Computed values

Calculations on Al10Ga2BeZn5O24 (C2) (carriers: electrons) with HSE06 with spin-orbit coupling where it matters, at 300 K yield a density-of-states mass of the electrons in HSE06 of 0.38 mₑ.
With r2SCAN, we obtain for a (001) slab of VTi2CN2 (I4/mmm) a work function of 2.97 eV.
Calculations on Bi2O3 (bismuth trioxide) (C2) with HSE06 yield a calculated least direct gap of 3.75 eV, a density of 8.19 g/cm³ and an energy above competing phases of 35 meV/atom. Experiment gives Bi2O3 (monoclinic, P21/c) a density of 9.04 g/cm³. Experiment gives Bi2O3 (β, tetragonal, P-421c) a band gap of 2.58 eV.
With r2SCAN, we obtain for beryl (Be3Al2Si6O18) a volume of 11.7 Å³ per atom. When it is measured, the volume is 11.64 Å³/atom (diffraction).
With r2SCAN+rVV10, we obtain for a neutral vacancy on the yttrium sublattice in Y2SrTe4 (I-42d) (Y-rich) a formation energy of 5.79 eV.
Calculations on ZrCuRbSeS2 (Cmcm) with HSE06 yield a formation energy of -1.39 eV per atom.
Calculations on ordered PbHf0.25Ti0.75O3 (R3m) with HSE06 yield a density of 8.58 g/cm³ and an energy above competing phases of 31 meV/atom.
With r2SCAN, we obtain for a (100) slab of Mo3Hf5O19 (P-1) (on: cation) an adsorption energy of H2O on a metal or metalloid ion of -1.20 eV, an adsorption energy of NH3 on a metal or metalloid ion of -1.51 eV and an adsorption energy of H2O on a metal or metalloid ion less that of NH3 of 0.30 eV.
With r2SCAN, we obtain for Hf2LaKTe2O12 (P-3) a bulk modulus of 69 GPa.
With r2SCAN, we obtain for NiSiP (P21/c) (no spin) a density of 4.86 g/cm³, a cohesive energy of 4.56 eV/atom and a states at Fermi level of 0.101 per eV per atom.
Calculations on VNb16Ni7O48 (C2) with r2SCAN+U yield a volume of 11.2 Å³ per atom.
Calculations on PbBeF4 (lead tetrafluoroberyllate) (Pnma) with r2SCAN+rVV10 yield a formation energy of -3.09 eV per atom.
With r2SCAN, we obtain for a (111) slab of Al2InTa (I4/mmm) a work function of 4.28 eV.
With r2SCAN, we obtain for Ga2Ti6O (Fm-3m) a density of 5.55 g/cm³, an energy above competing phases of 27 meV/atom and a cohesive energy of 5.02 eV/atom.
Calculations on Ca10Sr4NaB5N15 (P4/m) with r2SCAN (remark: the magnetic order is undecided) yield a largest atomic moment of 0.20 μB, a magnetisation of 0.02 T, a size of the spin polarisation at Fermi level of 94 % and a lead of parallel spins over the best other order of 0.0 meV per magnetic atom.
Calculations on YBeSiO4(OH) (P21/c) with r2SCAN+U, at the ground state's structure yield an estimated depth of Ce³⁺'s 5d level below the conduction band of 0.88 eV.